zinc-blende InP (F-43m) (+2.4% biaxial strain in the (001) plane) was studied in DFT-PBEsol, where its density ρ equals 4.675 g/cm3, its mean nearest-neighbour (NN) spacing equals 2.564 Å, its distance from phosphorus to the closest atom in its first coordination shell equals 2.564 Å, its distance from phosphorus to the furthest atom in its first coordination sphere equals 2.564 Å and its ε<sub>zz</sub> (z normal to the (001) plane) equals -2.737 %. Measurements on unstrained InP (F-43m) find a density of 4.78 g/cm³ (single crystal, 298 K).
Within B3LYP, wurtzite gallium mononitride is found to have a computed electronic band gap of 3.37 eV. Experimentally, it has a band gap of 3.39 eV (wurtzite, 298 K).
Within DFT-PBE, fcc nickel is found to have an average volume per atom of 10.9 Å^3/atom. In experiments on Ni (Fm-3m), the volume is 10.94 Å³/atom (293 K, diffraction).
Within MACE-MPA-0 (machine-learned potential), BaSrZr<sub>2</sub>O<sub>6</sub> (Amm2) (-1.5% [010] uniaxial strain) is found to have an average volume per atom of 15.0 Å^3/atom.
Within SevenNet-l3i5 (machine-learned potential), PtMn<sub>3</sub> (Pm-3m) is found to have an incompressibility of 262 GPa. Experimentally, it has a bulk modulus of 111 GPa.
Ni<sub>3</sub>Ag<sub>3</sub>Al<sub>2</sub> (R3m) (at 20 GPa) was studied in EAM (force field), where its average volume per atom equals 12.8 Å^3/atom.
Within DFT-PBEsol, CuPF<sub>4</sub> (Cmmm) (at 12 GPa) is found to have a density of states within about 0.2 eV of the Fermi energy of 0.427 states/eV per atom, a spin polarisation near the Fermi level of -66.79 % and a maximum local spin moment of 0.206 μ_B.
Within PW91, MgZn<sub>2</sub>O<sub>3</sub> (P6<sub>3</sub>mc) is found to have a harmonic average of the effective mass of holes over crystal directions of 0.696 m_0.
WSeTe (P6<sub>3</sub>mc) was studied in rev-vdW-DF2, where its lowest q = 0 optical phonon frequency ν<sub>opt</sub> (minus sign if imaginary) equals 13.38 cm⁻¹.
LaBiAl<sub>2</sub>O<sub>6</sub> (R32) (+3.38% shear deformation between [1-100] and [0001]) was studied in WC (remark: doubtful: the cells may differ in a second way, such as a distortion that only some of them made, so their differences needn't come from the stated change), where its harmonic average of the effective mass of holes over crystal directions equals 1.276 m_0, its elastic strain energy equals 3.413 meV/atom and its shear stress σ<sub>s</sub> equals 3.287 GPa.
Within PET-OMat-S (machine-learned potential), Eu<sub>3</sub>FeO (Pm-3m) (-3% (110) biaxial strain) is found to have an average volume per atom of 24.7 Å^3/atom.
Y<sub>2</sub>AlInN<sub>4</sub> (Cm) was studied in PET-OMAD-S+D3(BJ) (machine-learned potential), where its incompressibility equals 144 GPa.
Within RPBE, a free-standing 2D crystal of SnPtS<sub>2</sub>Se<sub>2</sub> (in-plane ε<sub>xx</sub> = ε<sub>yy</sub> = +1.2%) is found to have a computed electronic band gap of 1.10 eV.
YTaO<sub>4</sub> (yttrium orthotantalate) (P-4m2) (at 1.5 GPa) was studied in DFT-PBEsol, where its average volume per atom equals 11.1 Å^3/atom. Experiment gives YTaO4 (P2/c) at ambient pressure a volume of 12.21 Å³/atom (diffraction).
Within SevenNet-0 (machine-learned potential), KScZr<sub>2</sub>O<sub>6</sub> (Amm2) is found to have a lowest q = 0 optical phonon frequency ν<sub>opt</sub> (minus sign if imaginary) of -56.72 cm⁻¹.
Within DFT-PBEsol, CaIn<sub>2</sub>Si<sub>2</sub> (P4mm) (+1% (001) biaxial strain) is found to have an elastic strain energy of 1.402 meV/atom and a mean in-plane stress (negative in compression) of 0.978 GPa.
Within DFT-PBE, hexagonal molybdenum monophosphide (-2% [11-20] uniaxial strain) is found to have a lowest q = 0 optical phonon frequency ν<sub>opt</sub> (minus sign if imaginary) of 393.7 cm⁻¹.
α-MnTe (P63/mmc) (-4.5% uniaxial strain along [0001], other dimensions held) was studied in PW91, where its mean carrier speed at the Fermi energy equals 2.714 10⁵ m/s and its maximum local spin moment equals 4.149 μ_B. As measured, unstrained MnTe (NiAs type, P63/mmc) has an ordered moment of 5 μB (for Mn).
Within DFT-PBEsol, YScIr<sub>4</sub> (F-43m) is found to have a ΔE<sub>f</sub> of -0.76 eV per atom.
Within DFT-PBE, a free-standing 2D crystal of NbSe<sub>2</sub> (niobium(IV) selenide) (in-plane ε<sub>xx</sub> = ε<sub>yy</sub> = -1.2%) is found to have a vacuum work function of 5.49 eV.
ZrSi<sub>3</sub>C<sub>2</sub>Ge<sub>2</sub> (P3m1) was studied in rev-vdW-DF2, where its average volume per atom equals 15.2 Å^3/atom.
Within optB88-vdW, WN (tungsten mononitride) (P6<sub>3</sub>mc) is found to have an average volume per atom of 11.9 Å^3/atom. In experiments on WN (P-6m2), the volume is 10.23 Å³/atom (diffraction).
A free-standing 2D crystal of In<sub>2</sub>GaAlSe<sub>6</sub> (in-plane ε<sub>xx</sub> = ε<sub>yy</sub> = +3%) was studied in DFT-PBEsol, where its CBM depth below vacuum equals 4.54 eV.
Within DFT-PBEsol, Ba<sub>2</sub>PbSnO<sub>6</sub> (Cmmm) (with the lattice vectors of Ba<sub>2</sub>TiSnO<sub>6</sub>) is found to have a computed electronic band gap of 0.00 eV.